Computed values

We ran HSE on neutral Ga<sub>P</sub> in Ga<sub>2</sub>In<sub>2</sub>PAs<sub>3</sub> (space group P3m1) (32-atom supercell) and found that its computed widest gap near the Fermi level is 0.206 eV and its computed gap between filled and empty levels is 0.000 eV.
When Zr substituting for La in CaLaCo4Ge4 (space group P4/mmm) (1 in 4) is calculated with PET-OMat-S (machine-learned potential), the substitution energy is 0.9 eV.
When Ga<sub>Sn</sub> (site 3 of 3) in Sn<sub>4</sub>S<sub>4</sub>Se<sub>3</sub>Te (space group Cm) (1 in every 8 substituted) is calculated with r²SCAN, the substitution energy is 0.5 eV.
We ran PBEsol+DMFT on the (110) surface of VAgAl2 (space group P4/mmm) (3.9 Å film) and found that its largest lasting moment of a d shell in the paramagnet is 0.732 μB, its largest instantaneous moment of a d shell is 2.090 μB and its mass enhancement of the quasiparticles is 1.581.
We ran HSE on neutral antisite vanadium on the Ti sublattice in V<sub>7</sub>Ti (space group R-3m) (Ti-rich environment, 32 atoms per supercell) (remark: doubtful: it includes the strain energy of another functional's geometry) and found that its defect formation energy is -0.4 eV.
When In substituting for Cd (site 2 of 2) in BeCd3O4 (space group Pmn21) (1 in 12) is calculated with r²SCAN, the lattice constant a is 6.711 Å, the lattice constant b is 5.814 Å, the lattice constant c is 5.413 Å, the mean distance from the doped site to its 4 nearest neighbours is 2.087 Å and the change in volume per atom is 0.192 %.
We ran PET-OMat-S+D3(BJ) (machine-learned potential) on Hf2SnS5Se (space group Cm) and found that its volume is 23 Å³ per atom.
We ran PET-OMat-S (machine-learned potential) on the (110) surface of FeCoGaSi (space group F-43m) (7.9 Å film) and found that its surface energy is 1.3 J/m².
When Zn<sub>Cu</sub> (site 1 of 2) in BiCu<sub>3</sub>Se<sub>4</sub> (space group Pmn2<sub>1</sub>) (1 in every 12 substituted) is calculated with r²SCAN, the density of states within about 0.4 eV of the Fermi level is 0.600 states/eV per atom.
We ran r²SCAN on a neutral As vacancy (6-fold site) in ScRh6As4 (space group P-6m2) (33-atom cell) (remark: doubtful: the average over energy may be far from the value at the Fermi level itself, and can even change the other way) and found that its density of states within about 0.4 eV of the Fermi level is 0.479 states/eV per atom.
When Fe2S2SeTe (space group Pm, no. 6) is calculated with r²SCAN, the volume is 16 Å³ per atom.
We ran HSE on Sr<sub>K</sub> in KAs<sub>2</sub> (space group C2/m) (1 in every 12 substituted) (remark: doubtful: it includes the strain energy of another functional's geometry) and found that its substitution energy is 0.1 eV.
We ran GGA-PBEsol on Ga substituting for B in PtB (space group R-3m) (1 in 14) and found that its substitution energy is 0.8 eV.
We ran r²SCAN+SOC on a neutral Ta-on-Nb antisite in Ta3NbC2N2 (space group P-6m2) (32-atom cell, from the pure elements) (remark: doubtful: it includes the strain energy of another functional's geometry) and found that its defect formation energy is -0.1 eV.
We ran MACE-MPA-0 (machine-learned potential) on InAu<sub>3</sub>Pd<sub>2</sub> (space group Fddd) and found that its energy of formation is -0.2 eV per atom.
We ran GGA-PBEsol on lime (CaO) and found that its volume is 14 Å³ per atom. Experimentally, CaO (Fm-3m) has a volume of 13.91 Å³/atom (diffraction).
We ran rVV10 on a (0001)-cut slab of PdRh (approximately 9 Å in thickness, {0001}-oriented in the parent hexagonal frame, lithium in place of the outermost palladium) and found that its work function is 3.7 eV.
When neutral Va<sub>Ga</sub> in Ga<sub>2</sub>CuMg<sub>6</sub> (space group P-62m) (27-site supercell, all Δμ = 0 relative to the elemental phases) is calculated with TPSS (remark: doubtful: it includes the strain energy of another functional's geometry), the defect formation energy is 1.0 eV.
We ran r²SCAN on a neutral Tl vacancy (site 2 of 3) in Pd13Tl9 (space group P-3m1) (44-atom cell, Tl-rich) (remark: doubtful) and found that its defect formation energy is 1.7 eV.
When the (100) surface of Cs2NiH4 (space group I4/mmm) (12.2 Å film) is calculated with r²SCAN, the ionization potential is 2.9 eV.
We ran LDA on the (100) surface of PdRhFe (space group P4/nmm) (5.4 Å thick film) and found that its density of states within about 0.2 eV of the Fermi level is 1.308 states/eV per atom, its spin polarisation near the Fermi level is -7.61 % and its largest spin moment on one atom is 3.148 μB.
When L12 InMg<sub>3</sub> is calculated with HSE12s, the computed band gap is 0.0 eV. As measured, it has a band gap of 0 eV (AuCu3 type, a metal, no gap).
We ran LDA on the (100) surface of Zn<sub>2</sub>CdMgO<sub>4</sub> (space group I-4m2) (11.1 Å thick film) and found that its ionization potential is 4.9 eV.
We ran HSE03 on the (110) surface of α-ZrSi (space group Pnma) (9.9 Å film) and found that its work function is 4.0 eV.